First-principles data

## monoclinic Na$_{6}$BiSbO$_{8}$ (P2)
PBEsol results
volume per atom: 12.7 Å³ per atom

## monoclinic GaAl (C2/m)
r2SCAN results
volume per atom: 16.5 Å³ per atom

## GaAlAs2 (P-4m2)
r2SCAN+D3(BJ) results
volume per atom: 22.6 Å³ per atom

## monoclinic HfZrO$_{4}$ (HZO) (Pc), under an applied pressure of 8 GPa
r2SCAN results
volume per atom: 11.1 Å³ per atom

## tetragonal Sr$_{2}$AsH (P4/mmm), -3% equibiaxial strain in (001)
LDA results
volume per atom: 23.6 Å³ per atom

## trigonal MgAl$_{2}$CGe (P3m1)
LDA results
volume per atom: 15.0 Å³ per atom

## hexagonal Mo$_{2}$SSe$_{3}$ (P$\bar{6}$m2)
PBE+D3(BJ) results
volume per atom: 19.1 Å³ per atom

## rhombohedral Al$_{2}$Ga$_{2}$NP$_{3}$ (R3m), under an applied pressure of 6 GPa
MACE-MPA-0 (machine-learned potential) results
volume per atom: 17.5 Å³ per atom

## orthorhombic In$_{6}$P$_{5}$As (C222), +2.4% equibiaxial strain in (001)
r2SCAN results
volume per atom: 26.7 Å³ per atom

## Pb5OS4 (I4/mmm)
PBEsol results
volume per atom: 24.0 Å³ per atom

## tetragonal Pt$_{6}$PbSb (P4/mmm)
RPBE results
volume per atom: 17.8 Å³ per atom

## monoclinic Ti$_{5}$MoIr$_{6}$ (Pm), -0.75% equibiaxial strain in (010)
PBEsol results
volume per atom: 14.6 Å³ per atom

## alpha-tin
r2SCAN+D3(BJ) results
volume per atom: 34.7 Å³ per atom
measured: volume = 34.19 Å³/atom (diffraction)

## monoclinic SnSi$_{4}$Ge$_{5}$ (Cm), +2.4% equibiaxial strain in (010)
PET-OMat-S (machine-learned potential) results
volume per atom: 24.2 Å³ per atom

## rhombohedral ScInO$_{3}$ (R3c), +0.5% equibiaxial strain in (10$\bar{1}$0)
MACE-MPA-0 (machine-learned potential) results
volume per atom: 12.7 Å³ per atom

## monoclinic CoPt$_{3}$GeSi$_{3}$ (Pm)
PBE results
volume per atom: 14.7 Å³ per atom

## tetragonal MgSnO$_{2}$ (P4mm)
rev-vdW-DF2 results
volume per atom: 18.0 Å³ per atom

## murdochite-type Ni6MnO8 (Fm-3m)
PET-OMat-S (machine-learned potential) results
remark: not the ground state
volume per atom: 10.0 Å³ per atom
measured: volume = 9.60 Å³/atom (diffraction)

## B27 titanium monosilicide, +0.75% equibiaxial strain in (001)
PBE results
volume per atom: 15.1 Å³ per atom

## monoclinic TaNb$_{5}$Mo$_{6}$Al$_{4}$ (C2), +1.2% equibiaxial strain in (001)
SevenNet-l3i5 (machine-learned potential) results
volume per atom: 16.8 Å³ per atom

## monoclinic Sb$_{2}$ScAlO$_{6}$ (C2/m)
PW91 results
volume per atom: 12.8 Å³ per atom

## orthorhombic SrZrO$_{3}$ (strontium zirconate) (Amm2), under an applied pressure of 1.5 GPa
MACE-MPA-0 (machine-learned potential) results
volume per atom: 14.7 Å³ per atom
measured: SrZrO3 (Pnma) at ambient pressure: volume = 13.79 Å³/atom (diffraction)

## rock salt gallium nitride (Fm$\bar{3}$m)
r2SCAN results
volume per atom: 9.4 Å³ per atom
measured: GaN (P63mc): volume = 11.52 Å³/atom (diffraction)

## V2SSe3 (P3m1), +2% biaxial strain in the (0001) plane
PBE+D3(BJ) results
volume per atom: 19.1 Å³ per atom